Formula & Symmetry & Case & Functional & Remark & Result & experiment \\
\hline
As3 Ga2 In4 Sb3 & P3m1, no. 156 & - & DFT-LDA & - & mean atomic volume 29 Å3/atom & - \\
Al1 Lu1 O8 Ta2 & P2/m, no. 10 & - & DFT (PBEsol) & - & bulk modulus B$_0$ 208 GPa & - \\
Ca1 Ge2 Pd1 Pt1 & I$\bar{4}$m2, no. 119 & - & r2SCAN meta-GGA & - & formation energy from the elements -0.8 eV atom⁻¹ & - \\
VSe & P63/mmc & -2% uniaxial strain along [0001] & r2SCAN meta-GGA & not the ground state & mean atomic volume 19 Å3/atom & unstrained VSe (P63/mmc): volume = 16.59 Å³/atom (diffraction) \\
Cu2 In1 Pd1 & P4/mmm, no. 123 & - & r2SCAN meta-GGA & - & electronic density of states near the Fermi level (within about 0.2 eV) 0.366 states/eV per atom; Fermi velocity averaged over the Fermi surface 7.784 10⁵ m/s; modulus of rigidity (Hill average) 44.46 GPa; Young's modulus (Voigt–Reuss–Hill average) 120.7 GPa; single-crystal elastic constant C11 181.4 GPa; single-crystal elastic constant C12 125.6 GPa & - \\
Ca1 Mn2 Sn2 & I4/mmm, no. 139 & on the lattice of BaMn2Sn2 & r2SCAN meta-GGA & - & electronic density of states near the Fermi level (within about 0.2 eV) 0.247 states/eV per atom; maximum site-projected spin moment 4.117 Bohr magnetons & - \\
Ga1 In2 P3 & P3m1, no. 156 & -0.75% biaxial strain in the (0001) plane & r2SCAN meta-GGA & - & mean atomic volume 24 Å3/atom & - \\
C1 N3 Nb2 W2 & Pmm2, no. 25 & on the lattice of V2W2CN3 & DFT (PBEsol) & - & resistivity ρ at 300 K 30 micro-ohm cm & - \\
Mg1 Sc1 Zr2 & P4mm, no. 99 & - & r2SCAN meta-GGA & - & formation energy from the elements 0.0 eV atom⁻¹ & - \\
Hf1 Si6 W2 & C222, no. 21 & - & vdW-DF-C09 & - & formation energy from the elements -0.4 eV atom⁻¹ & - \\
S1 Se2 Y2 & Immm, no. 71 & - & DFT-LDA & - & orientationally averaged effective hole mass (harmonic average) 0.371 mₑ; modulus of rigidity (Hill average) 27.62 GPa; Young's modulus (Voigt–Reuss–Hill average) 70.20 GPa; Poisson's ratio ν$_H$ in the Hill approximation 0.271; polycrystalline longitudinal elastic wave velocity v$_l$ 4.319 km s⁻¹ & - \\
K2 S3 Se1 Si1 Sr1 & P1, no. 1 & - & TASK & - & orientationally averaged effective hole mass (harmonic average) 1.571 mₑ & - \\
Zn2GeO4 & I-42m & - & GAM & doubtful: it includes the strain energy of another functional's geometry & formation energy from the elements -1.4 eV atom⁻¹ & - \\
Mn3Co & Pm-3m & - & LAK & doubtful: a missing or small moment may come from starting with too little spin, or none & mean atomic volume 11 Å3/atom & - \\
ZrWS3Se & P3m1 & - & HSE06 hybrid DFT & - & theoretical electronic band gap 0.0 eV & - \\
InGa3P2Sb2 & Pm & -3% uniaxial strain along [100] & SevenNet-l3i5 (machine-learned potential) & without LO-TO splitting & highest-frequency Γ mode without LO–TO splitting 317 cm⁻¹ & - \\